Benchmark for CsScCl3 (P63/mmc)

### Volume
| source | value | notes |
|---|---|---|
| DFT-PBE | 30.38 Å³/atom | calculated |
| HSEsol | 28.11 Å³/atom | calculated |
| r2SCAN+U | 28.97 Å³/atom | calculated |
| DFT-PBEsol | 27.63 Å³/atom | calculated |
| PET-OMat-S (machine-learned potential) | 30.9 Å³/atom | calculated |
| DFT (r2SCAN) | 29.02 Å³/atom | calculated |
| r2SCAN+rVV10 | 27.76 Å³/atom | calculated |
| measured | 28.28 Å³/atom | diffraction |

### Lattice constant c
| source | value | notes |
|---|---|---|
| DFT-PBE | 5.995 Å | calculated |
| measured | 6.045 Å | 2H hexagonal perovskite (CsNiCl3 type) |

### Lattice constant a
| source | value | notes |
|---|---|---|
| DFT-PBE | 7.645 Å | calculated |
| measured | 7.35 Å | diffraction |